Simulation summary

| Formula | Space group | Case | Theory | Remark | Result | expt. |
|---|---|---|---|---|---|---|
| wurtzite CdS | - | - | r²SCAN | - | incompressibility 60 GPa | bulk modulus 61.5 GPa |
| BaAg2Ga | R-3m | +0.5% biaxial strain in the (0001) plane | LDA | - | DOS within ~0.2 eV of EF 0.547 states/eV per atom | - |
| Cd8S3Te5 | P3m1 | -1% uniaxial strain along [0001] | GGA-PBEsol | - | elastic strain energy 0.563 meV per atom; uniaxial tensile stress (negative in compression) -0.551 GPa | - |
| orthorhombic AsIn | Immm | - | r²SCAN | - | mean atomic volume 23.0 Å³ per atom | AsIn (F-43m): volume 27.79 Å³/atom (diffraction) |
| SSeZr | - | ultrathin sheet | GFN1-xTB (tight binding) | - | calculated E_gap 0.77 eV | - |
| orthorhombic O3PbSn | Amm2 | on the lattice of SnGeO3 | B3LYP | - | calculated E_gap 3.47 eV | unstrained O3PbSn (Fd-3m): band gap 2.8 eV (powder, UV-vis diffuse reflectance) |
| BiSbO4 | Cmmm | - | GGA-PBE | - | effective mass of electrons 0.37 m₀ | - |
| monoclinic ordered Mg0.75Zn0.25O | C2/m | C2/m order with 42% unlike pairs | HSE | - | calculated E_gap 5.08 eV | - |
| anatase (O2Ti) | - | +2% biaxial strain in the (001) plane, other dimensions held | GGA-PBEsol | - | average nearest-neighbor distance ⟨dNN⟩ 1.967 Å; shortest O–neighbor distance in the first coordination shell 1.967 Å; longest center-to-vertex distance in the O coordination polyhedron 1.984 Å | - |
| orthorhombic Cl4CoLi2 | Cmmm | +1.5% uniaxial strain along [010], other dimensions held | LDA (VWN)+U | - | magnetic moment 0.43 μB/atom | unstrained Cl4CoLi2 (Cmmm): saturation moment per atom 0.34 μB (powder, in a saturating field, 2.5 K, SQUID magnetisation at 70 kOe) |
| orthorhombic AlAs4B3 | Imm2 | - | PBE+D3(BJ) | - | mean atomic volume 19.3 Å³ per atom | - |
| tetragonal CaO6PbSn2 | I-42m | - | PBE+D3 | doubtful | harmonic mean of the directional hole effective masses 1.242 m₀ | - |
| orthorhombic GeO6Si2 | C222 | +1% biaxial strain in the (001) plane | LDA | doubtful | harmonic mean of the directional hole effective masses 2.683 m₀ | - |
| cubic MnO6ReSr2 | Fm-3m | - | SCAN | doubtful | DOS within ~0.2 eV of EF 0.377 states/eV per atom; spin polarisation of the electronic states near the Fermi level -25.62 %; largest atomic spin magnetic moment 3.359 μ_B | - |
| orthorhombic Ag2PdSn | Pmm2 | - | MACE-MPA-0 (machine-learned potential) | - | formation enthalpy -0.18 eV atom⁻¹ | - |
| tetragonal O5RuW | I4mm | at 3 GPa | GGA-PBEsol | - | DOS within ~0.2 eV of EF 0.589 states/eV per atom; spin polarisation of the electronic states near the Fermi level -10.08 %; largest atomic spin magnetic moment 0.324 μ_B | - |